Compound & Space group & System & Functional & Remark & net magnetic moment μ [Bohr magnetons per atom] & experimental value \\
\hline
Ni & - & +0.8% biaxial strain in the (111) plane & PBEsol & - & 0.63 & unstrained Ni (fcc, Fm-3m): saturation moment per atom = 0.61 μB \\
orthorhombic MnFePtPd & Pmmm, no. 47 & - & r2SCAN & - & 0.00 & - \\
tetragonal Ba2FeNbO6 & P4/mmm, no. 123 & -3% biaxial strain in the (001) plane & revTPSS & not the ground state & 0.38 & - \\
orthorhombic MnCoNi2 & Pmmm, no. 47 & -0.75% uniaxial strain along [010] & BLYP & - & 1.54 & - \\
hexagonal MgMn6Sn6 & P6/mmm, no. 191 & - & LDA & - & 1.00 & - \\
hexagonal Zr3Ti2NiSb3 & P6_3/mcm, no. 193 & - & PBE & - & 0.00 & - \\
tetragonal La2TiGaO6 & P4/mmm, no. 123 & on the lattice of La2TiScO6 & PBE & - & 0.06 & - \\
orthorhombic CeSi & Pnma, no. 62 & -2% uniaxial strain along [010] & PBE & - & 0.40 & unstrained CeSi (orthorhombic FeB-type, Pnma): saturation moment per atom = 0.875 μB (single crystal) \\
orthorhombic NiFe7B4 & Cmm2, no. 35 & - & PBEsol & - & 0.99 & - \\
tetragonal Li4ReO4 & I4/m, no. 87 & - & revTPSS & - & 0.03 & - \\
orthorhombic CaVFeO4 & Pnma, no. 62 & - & r2SCAN & - & 0.00 & - \\
tetragonal TiVCu3Cd3 & P4mm, no. 99 & on the lattice of TiVCu3In3 & PBE & - & 0.11 & - \\
hexagonal FeCo2 & P-6m2, no. 187 & +2.4% biaxial strain in the (0001) plane & WC & - & 1.66 & - \\
rhombohedral BiNiO3 & R3c, no. 161 & - & PBE & - & 0.15 & - \\
rhombohedral LaSbTi2O6 & R3, no. 146 & - & PBEsol & doubtful & 0.00 & - \\
hexagonal TiMoCo4 & P-6m2, no. 187 & - & PBE & - & 0.43 & - \\
cubic BaEu3O4 & Pm-3m, no. 221 & - & PBE & - & 2.62 & - \\
cubic NdVO3 & Pm-3m, no. 221 & - & LDA & - & 0.70 & - \\
tetragonal CdV2O4 & I4_1/a, no. 88 & - & r2SCAN & - & 0.57 & - \\
orthorhombic Li3FeN2 & Ibam, no. 72 & - & LDA (VWN) & - & 0.05 & - \\
tetragonal MnNiF4 & P-4m2, no. 115 & - & r2SCAN & - & 0.00 & - \\
orthorhombic MnSiN2 & Pna2_1, no. 33 & spins alternating (001) planes & PBEsol & - & 0.00 & - \\
Eu3Au7B2 & P63/mmc & - & PBE+U & - & 1.79 & - \\
orthorhombic Fe2RuPd2Ni3 & Pmm2, no. 25 & -1.5% biaxial strain in the (010) plane & PW91 & - & 1.20 & - \\